Computed values

PdSeS [P21/c, monoclinic], (010) surface plane, 11.5-Å-thick slab; HSE; E_vac − E_VBM 5.1 eV
zinc blende ZnO, (110) surface plane, 8.2-Å-thick slab; HSE06@PBE; E_vac − E_VBM 7.5 eV [observed: ZnO (P63mc): ionisation energy = 7.82 eV (photothreshold)]
rutile titanium(IV) oxide, (100) surface plane, 7.0-Å-thick slab; GGA-PBE; E_vac − E_VBM 7.8 eV [observed: TiO2 (P42/mnm): ionisation energy = 8.2 eV ((110) face)]
wurtzite zinc monosulfide, (11-20) surface plane, 5.8-Å-thick slab; HSE06@PBE; E_vac − E_VBM 7.1 eV [observed: ZnS (phase not stated): ionisation energy = 7.6 eV]
CdBe4S3Se2 [R3m, rhombohedral], (11-20) surface plane, 5.4-Å-thick slab; GGA-PBEsol; E_vac − E_VBM 6.2 eV
CdZn2Se3 [P3m1], (11-20) surface, 8.1 Å film; HSE06@PBE; E_vac − E_VBM 6.3 eV
gallium monotelluride [R3m, rhombohedral], freestanding sheet, 1L; PBE+D3(BJ); E_vac − E_VBM 5.3 eV [observed: GaTe (C2/m): ionisation energy = 4.95 eV]
GST-124, V_Te⁰ center (next to 3 Ge and 3 Sb) in a sheet, 28 atoms/cell; r²SCAN (remark: doubtful); E_vac − E_VBM 4.6 eV
Sb4Se3Te3 [C2/m, monoclinic], (010) surface plane, 4.2-Å-thick slab; HSE; E_vac − E_VBM 5.6 eV
AlInO3 [P63/mmc, hexagonal], (10-10) surface plane, 11.3-Å-thick slab; GGA-PBE; E_vac − E_VBM 5.7 eV
AlN [F-43m], (110) surface, 15.6 Å film; PBE+D3; E_vac − E_VBM 5.7 eV [observed: AlN (P63mc): ionisation energy = 9.5 eV (air-exposed epitaxial film, unchanged after sputter and anneal, synchrotron ARUPS)]
marcasite-type iron diselenide [Pnnm, orthorhombic], (010) surface plane, 11.6-Å-thick slab; GGA-PBEsol (remark: doubtful); E_vac − E_VBM 4.9 eV
Ga2TeSe [R3m, rhombohedral], freestanding sheet, number of layers: 3; revPBE+D3(BJ) (remark: doubtful); E_vac − E_VBM 4.3 eV
rhombohedral indium(II) selenide, freestanding sheet, 1L; vdW-DF-cx; E_vac − E_VBM 6.0 eV
Al3BN4, sheet; GGA-PBE; E_vac − E_VBM 5.4 eV
cubic cadmium(II) selenide [F-43m, cubic], (110) surface plane, 17.2-Å-thick slab; GGA-PBEsol; E_vac − E_VBM 5.7 eV [observed: CdSe (phase not stated): ionisation energy = 6.62 eV (single crystal, (110) face, 1x1 surface)]
Mg2SSe [R3m], (11-20) surface, 4.1 Å film; r²SCAN; E_vac − E_VBM 6.4 eV
wurtzite CdTe [P63mc], (11-20) surface, 11.6 Å film; HSE06@PBE; E_vac − E_VBM 5.8 eV [observed: CdTe (phase not stated): ionisation energy = 5.78 eV (p-type, quoted as hole affinity)]
orthorhombic calcium dichloride [Pnnm, orthorhombic], (010) surface plane, 9.6-Å-thick slab; HSE06@PBE; E_vac − E_VBM 8.8 eV
WMoSe4 [Pmma, orthorhombic], freestanding sheet, number of layers: 4; HSE06@PBE; E_vac − E_VBM 5.0 eV
Li2HOI [Pnma, orthorhombic], (001) surface plane, 9.7-Å-thick slab; GGA-PBEsol; E_vac − E_VBM 5.8 eV
gallium monophosphide, (110) surface plane, 11.7-Å-thick slab; GGA-PBEsol; E_vac − E_VBM 5.3 eV [observed: ionisation energy = 5.95 eV ((110) face)]
GaAl3N4 [P3m1, trigonal], (11-20) surface plane, 4.7-Å-thick slab; HSE06@PBE; E_vac − E_VBM 6.3 eV
cuprite red copper oxide, (111) surface plane, 9.8-Å-thick slab; GGA-PBEsol; E_vac − E_VBM 4.9 eV [observed: ionisation energy = 5.62 eV (cuprite, simple cubic, (111) face, 300 K, photoemission with 6 eV laser light)]
In2SeS [R3m], sheet, 3 layers; PBE0@PBE (remark: doubtful); E_vac − E_VBM 6.7 eV
yttrium orthoniobate [P2/c, monoclinic], (001) surface plane, 5.3-Å-thick slab; HSE06@PBE; E_vac − E_VBM 8.5 eV
hafnium zirconate [Pmmn, orthorhombic], (100) surface plane, 5.4-Å-thick slab; PBE0@PBE; E_vac − E_VBM 6.2 eV
3R-MoS2 [R3m], sheet, 2 layers; rev-vdW-DF2 (remark: doubtful); E_vac − E_VBM 5.5 eV [observed: MoS2 (2H monolayer, P63/mmc): ionisation energy = 6.02 eV (monolayer, UPS)]
SnSi2Ge3 [P3m1, trigonal], (11-20) surface plane, 8.0 Å layer with hydrogen surface passivation; WC; E_vac − E_VBM 4.4 eV
hafnium(IV) silicate [I-4m2, tetragonal], (100) surface plane, 7.5-Å-thick slab; GGA-PBE; E_vac − E_VBM 6.0 eV
MgAu2SiS4 [Pmn21], sheet, 2 layers; optB86b-vdW; E_vac − E_VBM 5.5 eV
GeSi2 [P3m1, trigonal], (11-20) surface plane, 3.9 Å layer with hydrogen surface passivation; r2SCAN+rVV10; E_vac − E_VBM 5.2 eV